First-principles data

HSE06 gives monoclinic Zr₂TiPdSi₄ in Pm a calculated energy band gap of 0.00 eV.

r²SCAN gives hexagonal CdSe ((112̄0) biaxial strain, ε = -0.8%) (remark: without LO-TO splitting) a highest-frequency Γ mode without LO–TO splitting of 188 cm-1.

r²SCAN gives ScNi2 in Fd-3m an a-axis lattice constant of 6.848 Å, a crystal density of 6.715 g cm⁻³ and a mean NN distance of 2.560 Å. As measured, ScNi2 (Fd-3m) has a = 6.926 Å (C15 Cu2Mg type).

LDA gives Ba4Li3AgAs4 in Imm2 (remark: doubtful: it includes the strain energy of another functional's geometry) a formation energy from the elements of -0.97 eV/atom.

r2SCAN0 gives trigonal RbMgBiBr₆ in P312 a V/N of 37.5 A^3/atom.

r²SCAN gives trigonal BaMg₂S₃ in P3̄m1 a wavenumber of the lowest-lying optical phonon at the Brillouin zone centre (negative if imaginary) of 85.21 cm-1, a lattice thermal conductivity at 300 K, averaged over x, y and z of 1.877 W/m-K, a κ_ph(300 K) perpendicular to the c axis of 1.913 W/m-K, a c-axis component of the lattice thermal conductivity tensor at 300 K of 1.806 W/m-K and a Tr(κ_L)/3 at 300 K with zero isotopic mass variance of 1.887 W/m-K.

HSE06 gives monoclinic In₃GaP₂Sb₂ in C2/m (remark: without LO-TO splitting) a highest-frequency Γ mode without LO–TO splitting of 225 cm-1.

HSE06 gives RbY2AgS4 in P-6m2 a V/N of 24.6 A^3/atom.

HSE06+D3(BJ) predicts that rhombohedral ZrS₂ in R3̄m ((0001) biaxial strain, ε = +1%) (remark: without LO-TO splitting) has a highest-frequency Γ mode without LO–TO splitting of 364 cm-1. Measurements on unstrained ZrS2 (P-3m1) find a highest zone-centre phonon of 335 cm⁻¹ (Raman at room temperature).

PBEsol predicts that tetragonal LiYTe₂ in P4/mmm has a density of electronic states g(E) within roughly 0.2 eV on either side of the Fermi level of 0.216 states/eV per atom, a mean Fermi speed of 2.971 10⁵ m/s, a Voigt–Reuss–Hill shear modulus of 25.58 GPa, an aggregate Young's modulus Y (VRH) of 65.30 GPa, an elastic stiffness c11 of 73.29 GPa and an elastic stiffness c12 of 40.65 GPa.

HSEsol gives tetragonal AuCu₂SbS₄ in I4̄2m an elastic stiffness c44 of 7.10 GPa, a ν_VRH of 0.416, a longitudinal sound speed in the polycrystalline material of 4.072 km s⁻¹, a v_t (polycrystal) of 1.546 km s⁻¹ and a Θ_D (elastic) of 192.0 K.

M06-SX predicts that orthorhombic Cd₂HgZnSe₃S in Pmm2 ((001) biaxial strain, ε = -1.2%) has a calculated lowest direct band-gap energy E_dir of 1.272 eV.

HSE06 predicts that trigonal InCdBiCl₆ in P312 has a calculated lowest direct band-gap energy E_dir of 4.070 eV, a Voigt–Reuss–Hill shear modulus of 5.12 GPa, an aggregate Young's modulus Y (VRH) of 13.77 GPa, an elastic stiffness c11 of 29.73 GPa, an elastic stiffness c12 of 17.57 GPa and an elastic stiffness c13 of 10.38 GPa.

PBEsol gives zinc blende Si₀.₅Ge₀.₅ (at 3 gigapascals) a calculated energy band gap of 0.41 eV. Measurements on Si0.5Ge0.5 (alloy, amorphous) find an optical gap of 1.45 eV (film, hydrogenated a-Si,Ge:H, about 50 at.% Ge, glow discharge, Tauc plot).

vdW-DF3-opt1 gives cubic Ca₃Zn in Pm3̄m a calculated energy band gap of 0.00 eV.

PBEsol predicts that orthorhombic Ti₃CoIr₂Al₆ in Cmmm (remark: doubtful: it relaxed to a cell whose proportions differ from the given one's by over 8%) has an incompressibility of 155 GPa.

PBEsol gives orthorhombic K₂Li₂ZrTe₄ in C222 a total (electronic + ionic) dielectric constant of 10.9.

HSE06+D3(BJ) predicts that trigonal NbMoSe₃Te in P3m1 (-3% (0001) biaxial strain, out-of-plane dimension fixed) has a density of electronic states g(E) within roughly 0.2 eV on either side of the Fermi level of 0.369 states/eV per atom, an E(ε) − E(0) of 28.23 meV/atom and a mean biaxial stress (tension positive) of -7.650 GPa.

LDA gives In3GaAlP5 in R3m (remark: doubtful: it includes the strain energy of another functional's geometry) a formation energy from the elements of -0.29 eV/atom.

PBEsol gives TiAg in Pmma a wavenumber of the lowest-lying optical phonon at the Brillouin zone centre (negative if imaginary) of 91.77 cm-1.

PBEsol predicts that tetragonal LaTaSbO in P4/nmm has a density of electronic states g(E) within roughly 0.2 eV on either side of the Fermi level of 0.586 states/eV per atom.

LDA gives trigonal SnPb₅S₆ in P3̄1m (remark: without LO-TO splitting) a highest-frequency Γ mode without LO–TO splitting of 236 cm-1.

r2SCAN+D3(BJ)-ATM predicts that orthorhombic HfO₂ in Pnma has a formation energy from the elements of -3.80 eV/atom. As measured, HfO2 (monoclinic, P21/c) has a formation enthalpy of -1144.7 kJ/mol (298 K).

r²SCAN predicts that MgMnNi4Au2N2 in I4/mmm (remark: not the ground state; without LO-TO splitting) has a highest-frequency Γ mode without LO–TO splitting of 630 cm-1.

r²SCAN predicts that orthorhombic InSnF₅ in Immm ((001) biaxial strain, ε = -0.75%) has an orientationally averaged electronic relative permittivity ε_r,∞ of 2.612 and a directionally averaged long-wavelength refractive index of 1.616.

PBEsol predicts that tetragonal TiNiSi₄ in P4/mmm has an elastic stiffness c33 of 271.2 GPa, an elastic stiffness c44 of 123.2 GPa, a Drude plasma energy ħω_p averaged over directions of 4.069 eV, an ω_p (basal plane) of 3.930 eV, a bare c-axis plasma frequency ω_p,c of 4.334 eV and a direction-averaged ρλ of 15.93 10⁻¹⁶ Ω m².

rev-vdW-DF2 predicts that MgAl2Se4 in P-42m has a CBM effective mass of 0.21 m₀.

r²SCAN gives W3MoO8 in Pmm2 (remark: doubtful: it includes the strain energy of another functional's geometry) a formation energy from the elements of -2.06 eV/atom.

PET-OMat-S (machine-learned potential) gives rhombohedral Sc₄Au₃In in R3̄m ((101̄0) biaxial strain, ε = -2%) (remark: without LO-TO splitting) a highest-frequency Γ mode without LO–TO splitting of 213 cm-1.

r²SCAN gives tetragonal ordered AlP₀.₈Sb₀.₂ in I4̄ a hole effective mass m_h* harmonically averaged over directions of 0.353 m₀.

PBEsol predicts that trigonal Ta₂NbSiC₄ in P3m1 has an incompressibility of 213 GPa.

PET-OMat-S (machine-learned potential) gives monoclinic AgSbS in C2/m a V/N of 25.4 A^3/atom.